Simulation summary

## tetragonal Ni4Zn3Ge (1 0 0) [#139], 7.7 Å thick
HISS results
electronic DOS in a window of about ±0.2 eV centered on the Fermi energy: 0.356 states/eV per atom

## tetragonal MoCr3Rh4 (1 0 0) [#139], 9.3 Å thick
WC results
remark: not the ground state; doubtful
electronic DOS in a window of about ±0.2 eV centered on the Fermi energy: 1.177 states/eV per atom
spin polarization ratio near the Fermi energy: 10.06 %
max. atomic spin moment m_s: 2.835 μB

## hexagonal LaTa6Sn6 [#191], V_Sn^{×} (site 3 of 3), supercell of 26 atoms
BLYP results
electronic DOS in a window of about ±0.4 eV centered on the Fermi energy: 0.479 states/eV per atom

## tetragonal BaPtAl6 [#123], Al_i^{×}, supercell of 32 atoms
HSE06 results
electronic DOS in a window of about ±0.4 eV centered on the Fermi energy: 0.253 states/eV per atom

## L12 MnNi3 [#221]
PBEsol results
average volume per atom: 11 Å^3/atom
experimental value: volume = 11.60 Å³/atom (diffraction)

## monoclinic In3N2P [#9], P_i^{×}, 36-site supercell, all Δμ = 0 relative to the elemental phases
PBEsol results
E_form: 2.5 eV

## hexagonal ScAuIn (11-20) [#187], 7.0 Å thick
HISS results
electronic DOS in a window of about ±0.2 eV centered on the Fermi energy: 0.396 states/eV per atom

## trigonal ScInSnF6 [#143], nanosheet, number of layers: 2
HSE12s results
computed electronic band gap: 3.1 eV

## hexagonal CmCl3 (0001) [#176], 10.3 Å thick
HSE06 results
max. atomic spin moment m_s: 6.784 μB

## monoclinic CdIn4Sb4Se [#8], Sb_In^{×} (site 4 of 4), 30-site supercell, all Δμ = 0 relative to the elemental phases
BEEF-vdW results
remark: doubtful: it includes the strain energy of another functional's geometry
E_form: 1.5 eV

## LaCu4Ga [F-43m], Au substituting for Cu, 1 in 16
r2SCAN0+SOC results
computed largest energy gap near the Fermi level: 1.012 eV
computed E_gap (HOMO-LUMO): 1.012 eV

## rhombohedral Pd5Sn (10-10) [#155], 4.2 Å thick
HSE06 results
WF: 4.6 eV

## monoclinic Ca3Ga4Al2 [#12]
HSE06 results
electronic DOS in a window of about ±0.4 eV centered on the Fermi energy: 0.313 states/eV per atom

## tetragonal HfZr2CN2 (1 1 0) [#139], 4.6 Å thick
PET-OMAD-S (machine-learned potential) results
surface energy σ: 1.6 J/m²

## rhombohedral KNbO3 [#160]
RS-DDH results
computed largest energy gap near the Fermi level: 3.932 eV
computed E_gap (HOMO-LUMO): 3.932 eV

## orthorhombic CaRu2Ga3 [#63]
MS-B86bl results
electronic DOS in a window of about ±0.4 eV centered on the Fermi energy: 0.548 states/eV per atom

## NiAuIn2 [P-3m1]
PET-OMat-S (machine-learned potential) results
G_VRH: 24.83 GPa
Young's modulus (Voigt–Reuss–Hill average): 67.23 GPa
elastic stiffness c11: 97.91 GPa
elastic stiffness c12: 65.26 GPa
elastic stiffness c13: 53.89 GPa
elastic stiffness c33: 155.2 GPa

## Zr3TaSe8, nanosheet
r2SCAN results
WF: 5.1 eV

## rhombohedral Ti3InS6 (11-20) [#148], 8.7 Å thick
MACE-MPA-0 (machine-learned potential) results
surface energy σ: 0.4 J/m²

## In7P5Sb2 [Cm], Fe substituting for In (site 6 of 7), 1 in 21
HSE06 results
remark: doubtful: the moment doesn't fit the electron count, so bands are partly filled on this k-mesh
computed E_gap (HOMO-LUMO): 0.000 eV
total magnetic moment per cell: 3.493 μB
max. atomic spin moment m_s: 3.484 μB

## Pb10TeSSe8 [P-1]
PBEsol results
mixing enthalpy with respect to C2/m Pb5SSe4 and C2/m Pb5TeSe4: 3.763 meV per atom

## Rb2Sn2O3 [R-3m], Bi substituting for Sn, 25% Bi
TPSS results
remark: doubtful
total magnetic moment per cell: 0.358 μB
max. atomic spin moment m_s: 0.083 μB

## tetragonal B4CO4 [#82]
MACE-MPA-0 (machine-learned potential) results
remark: without LO-TO splitting
top zone-centre optical mode: 1113 1/cm

## orthorhombic HgSe [#31]
LDA results
computed smallest direct gap: 0.258 eV
experimental value: HgSe (F-43m): band gap = 0.0 eV (zero-gap material)